crystal	symmetry	functional	atomic volume [A^3/atom]	observed
K2AgSb	Cmcm	LDA	30.6	K2AgSb (C2221): volume 33.97 Å³/atom (diffraction)